Simulation summary

## Mg1 O2 Zn1 (P3m1), (0001)-plane biaxial strain: +1.5%
rigid-ion Morse (force field) results
volume per atom: 12 Å³ per atom

## hexagonal WO3 (P6/mmm)
DFT (PBE) results
volume per atom: 15 Å³ per atom
observed: volume = 14.99 Å³/atom (diffraction)

## CoFe (Cmmm)
DFT (LDA) results
magnetic moment per atom: 2.2 μB/atom
observed: CoFe (Pm-3m): saturation moment per atom = 2.5 μB (0 K)

## PbGe2C (P3m1), at 2 GPa
DFT (LDA) results
volume per atom: 18 Å³ per atom

## B8 FeO, ε_[11-20] = +3%, uniaxial
DFT (LDA) results
electronic density of states near the Fermi level (within about 0.2 eV): 0.886 states/eV per atom
mean carrier speed at the Fermi energy: 1.839 10⁵ m/s
largest atomic spin magnetic moment: 3.211 μ_B
observed: FeO (Fm-3m): ordered moment = 4.03 μB (for Fe, for the composition Fe₀.₉₉O, at 8 K, by neutron diffraction, on a powder)

## Ba3 O9 Sn2 Zr1 (Cmmm)
rigid-ion Morse (force field) results
volume per atom: 14 Å³ per atom

## Lu1 Nb1 O4 (P-4m2)
hybrid DFT (HSE06) results
calculated bandgap energy: 3.0 eV

## Sn2GeSiO8 (Pm), +1.5% biaxial strain in the (001) plane, other dimensions held
r2SCAN+rVV10 results
hole conductivity effective mass (directional harmonic mean): 1.621 m0

## Ni1 Si2 Zr1 (Pmn21), (001)-plane biaxial strain: -1%
DFT (PBEsol) results
longest Zr–neighbour distance in the first coordination sphere: 3.407 Å
relative change in the (001) interplanar spacing: 0.908 %

## Mn1 O2 Zn1 (P3m1), (0001)-plane biaxial strain: +3%
rigid-ion Morse (force field) results
volume per atom: 13 Å³ per atom

## Al1 O6 Sr2 Ta1 (P4/mmm), with the lattice vectors of Ba2AlTaO6
DFT (PBEsol) results
elastic tensor component C33: 213.5 GPa
elastic tensor component C44: 99.92 GPa
ν_VRH: 0.211
polycrystalline P-wave velocity: 6.590 km s⁻¹
transverse sound velocity v_t of the polycrystalline aggregate: 3.988 km s⁻¹
elastic Debye temperature θ_D: 562.4 K

## Au2 In3 Pd1 (Cmmm), (100)-plane biaxial strain: -1%
DFT (r2SCAN) results
remark: doubtful
electronic density of states near the Fermi level (within about 0.4 eV): 0.351 states/eV per atom
strain-induced change in total energy: 1.397 meV per atom

## Ge1 O4 Si1 (I-4m2)
revTPSS results
calculated bandgap energy: 3.3 eV

## rock-salt MgTe
DFT (PBEsol) results
G_H: 33.21 GPa
Young's modulus (Voigt–Reuss–Hill average): 81.63 GPa
elastic tensor component C11: 100.5 GPa
elastic tensor component C12: 25.09 GPa
elastic tensor component C44: 30.51 GPa

## Co3 Fe4 Ni1 (I4/mmm), (100)-plane biaxial strain: -2.4%
rVV10 results
magnetic moment per atom: 2.1 μB/atom

## Au1 Bi1 Cl4 (C2/m)
optB88-vdW results
E_f: -0.8 eV per atom

## Hf2ZrTiO8 (Pmm2), at 3 GPa
DFT (PBE) results
calculated minimum direct band gap: 2.915 eV

## Ga1 In3 Se4 (P3m1)
HSE06@PBE results
calculated minimum direct band gap: 0.950 eV

## S1 Se1 Ti1 (P3m1)
vdW-DF-cx results
volume per atom: 20 Å³ per atom

## Cu3 Sn1 (P63/mmc)
DFT (LDA) results
lowest zone-centre optic mode frequency (negative when imaginary): 86.89 cm⁻¹

## beta-V2H (C2/m)
PET-MAD-S 1.6 (machine-learned potential) results
volume per atom: 10 Å³ per atom

## Ba1 Mg1 O7 Te2 (Ama2), ε_[100] = +3%, uniaxial
HSE06@PBE results
calculated bandgap energy: 3.7 eV

## Co5 Fe1 Pt6 (Cmmm), (001)-plane biaxial strain: +1.5%
EAM (force field) results
volume per atom: 13 Å³ per atom

## Cs2 F3 H3 Pt1 (Fmm2)
PBE0 results
calculated minimum direct band gap: 4.992 eV